First-principles data

* alpha-B6O, uniaxially strained by +1.6% along [1-100]: DFT (PBEsol) average volume per atom 7.4 Å^3/atom; vs experimental value: unstrained B6O (R-3m): volume = 7.34 Å³/atom (diffraction)
* FePtNi6 (P4/mmm), -1.5% uniaxial strain along [001]: EAM (force field) average volume per atom 11.2 Å^3/atom
* A15 V3Ge: DFT (PBEsol) average DOS within approximately ±0.2 eV of the Fermi level 1.495 states/eV per atom
* MgZn2Te3 (P3m1): DFT (PBEsol) calculated density 5.012 g/cc, nearest-neighbor distance averaged over all atoms 2.653 angstrom, lattice parameter along the a axis 4.366 angstrom, length of lattice vector c 10.80 angstrom, mean bond length between the Te site and its 4 nearest neighbours 2.683 angstrom
* MnCsP (P4/nmm), spin-polarized, FM: DFT (PBEsol) lattice parameter along the a axis 3.801 angstrom, length of lattice vector c 12.13 angstrom, calculated density 4.146 g/cc, nearest-neighbor distance averaged over all atoms 2.645 angstrom; vs experimental value: MnCsP (P4/nmm): a = 4.304 Å (295 K, neutron powder diffraction)
* Sr2MgTeO6 (P4/mmm): r2SCAN meta-GGA ΔEf -2.30 eV atom⁻¹
* TaCuO3 (R-3c): DFT (PBEsol) (remark: doubtful) hole eff. mass (directional harmonic avg.) 2.616 m0
* In3Ga5Se6S2 (P3m1), +1% biaxial strain in the (0001) plane: DFT-LDA theoretical smallest direct gap 0.365 eV
* Ge2Si5C5 (P3m1), external pressure of 0.5 GPa: GFN1-xTB (tight binding) (remark: doubtful: it relaxed to a cell whose proportions differ from the given one's by over 8%) average DOS within approximately ±0.4 eV of the Fermi level 0.238 states/eV per atom
* ordered ZnSe0.25Te0.75 (P-4m2): MS2 (remark: doubtful: it includes the strain energy of another functional's geometry) ΔEf -0.45 eV atom⁻¹
* 1T-NbSe2, -3% (0001) biaxial strain: GFN1-xTB (tight binding) average DOS within approximately ±0.2 eV of the Fermi level 1.144 states/eV per atom, mean magnitude of the group velocity on the Fermi surface 2.420 10⁵ m/s
* orthorhombic NiGe (Pnma), uniaxially strained by +1.6% along [100]: DFT (PBEsol) maximum first-shell Ge–neighbour separation r_max 2.487 angstrom